DFT results

DFT-r2SCAN predicts that a (110) slab of Hf2ZrC3 [I4/mmm] (film thickness 4.6 Å) has a surface energy of 1.89 J/m².
DFT-HSE06 gives Ir4Cu3Pd [C222] a density of states within about 0.4 eV of the Fermi level of 0.564 states/eV per atom, a shear modulus (Hill average) of 101.9 GPa, a Young's modulus (Hill average) of 270.7 GPa, a highest zone-centre vibration of the computed cell of 244.7 cm⁻¹, an energy of mixing from IrCu and IrPd in the I41/amd structure of -24.17 meV/atom and a Poisson's ratio (Hill average) of 0.328.
OFR2 predicts that UIrSi3 [I4mm] has a density of states within about 0.4 eV of the Fermi level of 0.799 states/eV per atom, a spin polarisation near the Fermi level of 56.71 % and a largest spin moment on one atom of 2.234 μB.
r2SCAN+D3(BJ) predicts that Zn substituting for B (site 2 of 2) in BS2 [P21/c] (1 in 8) has a net spin moment of the cell of 1 μB and a largest spin moment on one atom of 0.259 μB.
TM gives a (100) slab of HfSbTe [Immm] (film thickness 9.6 Å) a density of states within about 0.2 eV of the Fermi level of 0.285 states/eV per atom.
DFT-HSE06 predicts that N substituting for C in Mo4InGeC2 [P-6m2] (1 in 8) has a density of states within about 0.4 eV of the Fermi level of 0.450 states/eV per atom.
r2SCAN+rVV10 predicts that a gallium substitutional on iron (GaFe) (15-fold site) in η-Fe5Si3 (on 1 of 20 sublattice sites) (remark: doubtful) has a net spin moment of the cell of 33.07 μB.
DFT-PBEsol gives the (001) surface of NbW3Mo2 [Imma] (9.0 Å film) a computed band gap of 0.00 eV.
SOGGA11 predicts that neutral fluorine in an interstitial position (F_i) in TaW2SnS8 [Imm2] (24-atom supercell, referenced to the pure elements) (remark: doubtful: it includes the strain energy of another functional's geometry) has a formation energy of -0.09 eV.
DFT-PBEsol gives the (110) surface of V2Rh3 [Immm] (8.6 Å film) a computed band gap of 0.00 eV.
DFT-PBEsol predicts that a cadmium substitutional on titanium (CdTi) in 211 MAX phase Ti2AlC (on 1 of 16 sublattice sites) has a substitution energy of 3.77 eV.
r2SCAN+rVV10 gives a (0001) slab of Fe3Ni [R-3m] (film thickness 5.7 Å) a surface energy of 2.95 J/m².
PET-OMAD-S+D3(BJ) (machine-learned potential) gives an isolated sheet of ordered MoS0.6Se1.4 [Cm] (2 ML) a cleavage energy of 0.88 J/m².
r2SCAN+SOC gives a neutral palladium monovacancy (VPd) in SrPdSn3 [I4mm] (25-atom supercell, referenced to the pure elements) (remark: doubtful: it includes the strain energy of another functional's geometry) a formation energy of 1.65 eV.
DFT-r2SCAN gives a (110) slab of WMo2Co2 [I4mm] (film thickness 4.4 Å) (remark: doubtful: it includes the strain energy of another functional's geometry) a surface energy of 2.77 J/m².
DFT-HSE06 predicts that an arsenic substitutional on phosphorus (AsP) in TiNi4P2 [P42/mnm] (on 1 of 8 sublattice sites) has a substitution energy of 0.95 eV.
MACE-MPA-0+D3(BJ) (machine-learned potential) predicts that CuC4NH3I [P-1] has a formation energy of -0.11 eV per atom.
DFT-PBEsol predicts that a (10-11) film of MgB2 (about 11 Å thick, with Sc for the outermost Mg) has a density of states within about 0.2 eV of the Fermi level of 0.246 states/eV per atom.
DFT-r2SCAN gives SrEuAu2Zn4Ge2 [Amm2] a bulk modulus of 76 GPa.
DFT-HSE06 gives an iridium substitutional on nickel (IrNi) in NiHgF6 [R-3] (on 1 of 4 sublattice sites) (remark: doubtful) a computed widest gap near the Fermi level of 0.952 eV.
vdW-DF-cx predicts that Co2FeAl [I4/mmm] has a density of states within about 0.4 eV of the Fermi level of 0.494 states/eV per atom, a spin polarisation near the Fermi level of -11.31 % and a largest spin moment on one atom of 2.700 μB. In experiments on CoFe0.5Al0.5 (Pm-3m), the ordered moment is 2.68 μB (film, 10 nm, for Fe, 300 K, XMCD sum rules).
DFT-r2SCAN predicts that a neutral molybdenum monovacancy (VMo) (site 4 of 5) in TaMo10 [C2/m] (supercell of 33 atoms, under tantalum-rich conditions) has a formation energy of 3.49 eV.
rMS-RPBEl gives WIr2Rh [Amm2] a density of states within about 0.4 eV of the Fermi level of 0.599 states/eV per atom.
DFT-HSE06 predicts that PbCd4S3Se2 [C2/m] has a computed widest gap near the Fermi level of 1.029 eV and a computed gap between filled and empty levels of 1.029 eV.
DFT-PBEsol predicts that a boron substitutional on germanium (BGe) (site 2 of 3) in ordered Sn0.4Ge0.6 [C2/m] (on 1 of 18 sublattice sites) has a lattice constant a of 7.257 Å, a lattice constant b of 4.192 Å, a lattice constant c of 17.64 Å, a mean distance from the doped site to its 4 nearest neighbours of 2.196 Å and a change in volume per atom of -3.393 %.
DFT-r2SCAN gives a ruthenium substitutional on gallium (RuGa) in chalcopyrite silver gallium selenide [I-42d] (on 1 of 10 sublattice sites) a net spin moment of the cell of 1 μB and a largest spin moment on one atom of 0.719 μB.
DFT-r2SCAN gives As substituting for Te in Pb2CdSeTe2 [P-3m1] (1 in 8) a lattice constant a of 4.414 Å, a lattice constant c of 10.69 Å, a mean distance from the doped site to its 6 nearest neighbours of 2.956 Å and a change in volume per atom of -2.110 %.
MACE-MPA-0 (machine-learned potential) predicts that Rb4K2AsBi [P3m1] has a transverse speed of sound in a polycrystal of 1.069 km/s and an elastic Debye temperature of 99.37 K.
r2SCAN+D3(BJ) gives an isolated sheet of TiSnSe4 [C2/m] (4 ML) a density of states within about 0.2 eV of the Fermi level of 0.281 states/eV per atom.
DFT-r2SCAN gives the (111) surface of La6NiSn2 [Fm-3m] (11.7 Å film) a density of states within about 0.2 eV of the Fermi level of 1.288 states/eV per atom.
DFT (LDA) predicts that a slab model of the (0001) surface of MgAg3In3 (~11 Å thick, indexed on the ordered crystal's axes, outermost In replaced by Tl) has a computed band gap of 0.00 eV.
PET-MAD-S 1.6 (machine-learned potential) predicts that a sheet of Ti2MoS6 has a formation energy of -1.17 eV per atom.